Simulation summary

PET-MAD-S 1.6 (machine-learned potential) predicts that orthorhombic TaNb₄N₅ (Amm2, #38) ((001)-plane biaxial strain: -0.8%) has an E(ε) − E(0) of 2.798 meV atom⁻¹ and a half-trace of the in-plane stress tensor (compression negative) of -5.148 GPa. DFT-PBE predicts that trigonal CdAl₂CSi (P3m1, #156) (under 3 GPa) has an electronic density of states near the Fermi level (within about 0.2 eV) of 0.344 states/eV per atom. DFT (LDA) predicts that monoclinic TiAl₃ (C2/m, #12) has an electronic density of states near the Fermi level (within about 0.2 eV) of 0.518 states/eV per atom. DFT-PBEsol gives zinc-blende GaSb a Hill shear modulus of 30.51 GPa, a Young's modulus E in the Hill approximation of 76.25 GPa, a C11 of 79.95 GPa, a C12 of 36.22 GPa, a C44 of 38.14 GPa and a VRH Poisson's ratio of 0.250. Experimentally, it has a shear modulus of 34 GPa (polycrystal, 298 K), a Young's modulus of 76 GPa (sphalerite), a C11 of 88.5 GPa (cubic, 298 K), a C12 of 40.33 GPa (cubic, single crystal, 298 K), a C44 of 43.4 GPa and a Poisson's ratio of 0.31 (zincblende). DFT-PBE gives monoclinic Mo₃Mn₃IrCo (Pm, #6) (with the lattice vectors of Mo₃Mn₃IrPt) (remark: doubtful) a total magnetic moment per atom of 0.6 μ_B/atom. DFT-PBE predicts that tetragonal PbCdF₄ (P4/mmm, #123) (uniaxially strained by +3% along [110], zero transverse strain) has a hole effective mass (harmonic mean over directions) of 2.442 mₑ, an E(ε) − E(0) of 4.413 meV atom⁻¹ and a uniaxial stress σ (positive in tension) of 3.527 GPa. DFT-PBEsol gives hexagonal ZrMoN₂ (P6̄m2, #187) ((0001)-plane biaxial strain: +1%) a cell volume per atom of 13 Å^3/atom. r2SCAN0 predicts that cubic perovskite PbSnO3 (Pm-3m) has a computed direct band gap of 4.943 eV. Experimentally, PbSnO3 (Fd-3m) has a band gap of 2.8 eV (powder, UV-vis diffuse reflectance). GW (G₀W₀@PBE) predicts that pyrite-type SnO₂ (Pa3̄, #205) has a computed direct band gap of 1.237 eV. In experiments on SnO2 (rutile, P42/mnm), the band gap is 3.5 eV. PET-OMat-S (machine-learned potential) gives VMn (Pm-3m) a Hill shear modulus of 115.3 GPa, a Young's modulus E in the Hill approximation of 294.7 GPa, a C11 of 441.1 GPa, a C12 of 111.8 GPa and a C44 of 90.50 GPa. rev-vdW-DF2 predicts that In2TeSe (P3m1) has a lowest q = 0 optical phonon frequency ν_opt (minus sign if imaginary) of 20.04 1/cm. DFT-PBE gives tetragonal Sr₂ZrNbO₆ (P4/mmm, #123) (remark: doubtful: it includes the strain energy of another functional's geometry) a heat of formation of -3.0 eV per atom. rigid-ion Morse (force field) gives argutite (GeO₂) a Hill shear modulus of 164.2 GPa, a Young's modulus E in the Hill approximation of 412.5 GPa, a C11 of 435.2 GPa, a C12 of 184.0 GPa, a C13 of 184.4 GPa and a C33 of 576.9 GPa. Experiment gives it a shear modulus of 150.9 GPa (rutile, 293 K, Hill average of single-crystal elastic constants, ultrasonic pulse), a Young's modulus of 378 GPa (tetragonal, isotropic average), a C11 of 337.2 GPa (rutile structure, 298 K), a C12 of 188.2 GPa (single crystal, ultrasonics), a C13 of 187.4 GPa (rutile structure, 298 K) and a C33 of 599.4 GPa (rutile structure, 298 K). DFT-PBE gives rhombohedral MgGeTi₂O₆ (R3, #146) a computed direct band gap of 2.102 eV. GFN1-xTB (tight binding) gives brookite TiO₂ (Pbca, #61) ((001)-plane biaxial strain: +0.5%) a cell volume per atom of 10 Å^3/atom. Measurements on unstrained TiO2 (Pbca) find a volume of 10.72 Å³/atom (diffraction). HSE06@PBE predicts that WMoSe3Te (P3m1) (-2.4% biaxial strain in the (0001) plane) has a computed direct band gap of 1.752 eV. DFT-PBE predicts that hexagonal K₆ZnTe₄ (P6₃mc, #186) ((0001)-plane biaxial strain: +2%) has a unit cell dimension a of 11.20 Å, a c-axis length of 8.292 Å, a crystal density of 2.986 g/cc, a mean nearest-neighbour (NN) spacing of 3.194 Å, a min. Zn–1NN distance of 2.742 Å and a largest Zn–ligand distance in the first coordination shell of 2.782 Å. rev-vdW-DF2 gives tetragonal RbZn₄As₃ (P4/mmm, #123) (-0.8% [110] uniaxial strain) a computed energy gap of 0.0 eV. When unstrained RbZn4As3 (P4/mmm) is measured, the band gap is 0.58 eV (polycrystal, Arrhenius fit of intrinsic resistivity above 595 K). HSE06@PBE gives tetragonal Ge₂Si (I4̄m2, #119) a computed energy gap of 1.0 eV. DFT-PBEsol predicts that orthorhombic Mg₂Zn₃O₅ (Imm2, #44) (+2% [100] uniaxial strain) has a cell volume per atom of 12 Å^3/atom. PET-OMat-S (machine-learned potential) predicts that Heusler MnNi₂Ge (+3% [001] uniaxial strain) has a cell volume per atom of 12 Å^3/atom. MACE-MPA-0 (machine-learned potential) predicts that TiZr2HfSi4 (Pmm2) has a heat of formation of -0.5 eV per atom. HSE06@PBE gives LaLuAl2O6 (P-3m1) a computed direct band gap of 5.499 eV. PET-OMat-S (machine-learned potential) gives monoclinic Nb₂VRe (P2/m, #10) (-1% [010] uniaxial strain) a lowest q = 0 optical phonon frequency ν_opt (minus sign if imaginary) of 147.9 1/cm. DFT-PBE predicts that rhombohedral Li₂TaNbO₆ (R3̄, #148) has a unit cell dimension a of 5.210 Å, a c-axis length of 13.85 Å, a crystal density of 5.872 g/cc and a mean nearest-neighbour (NN) spacing of 1.999 Å. MACE-MPA-0 (machine-learned potential) gives monoclinic Sn₅ZnO₆ (Cm, #8) (remark: without LO-TO splitting) a maximum zone-center phonon frequency (no LO-TO splitting) of 473 1/cm. PET-OMAD-S (machine-learned potential) predicts that orthorhombic Y₂GaSn₂As (Amm2, #38) has a Hill shear modulus of 24.78 GPa, a Young's modulus E in the Hill approximation of 66.37 GPa, a VRH Poisson's ratio of 0.339, an aggregate compressional wave velocity V_P of 3.884 km/s, a S-wave velocity of the polycrystalline material of 1.917 km/s and a Debye temperature (elastic) of 225.4 K. SCAN gives rhombohedral BiFe₂AlO₆ (R3, #146) ((0001)-plane biaxial strain: -0.8%) a total magnetic moment per atom of 0.0 μ_B/atom. DFT-PBE predicts that tetragonal CoCu₂Sn (P4mm, #99) has an electronic density of states near the Fermi level (within about 0.2 eV) of 0.652 states/eV per atom, an average band velocity magnitude at E_F of 3.696 10⁵ m/s, a spin polarisation in the vicinity of the Fermi level of -35.36 % and a maximum local spin moment of 1.042 Bohr magnetons. DFT-PBEsol predicts that cubic ZrP (Fm3̄m, #225) (under 2.5 GPa) has an electronic density of states near the Fermi level (within about 0.2 eV) of 0.440 states/eV per atom and an average band velocity magnitude at E_F of 8.100 10⁵ m/s. SevenNet-l3i5 (machine-learned potential) gives Na6Cl5Br (Cmmm) (-1% biaxial strain in the (010) plane) a cell volume per atom of 23 Å^3/atom. DFT-PBE predicts that MoB2 (P63/mmc) has an electronic density of states near the Fermi level (within about 0.2 eV) of 0.213 states/eV per atom.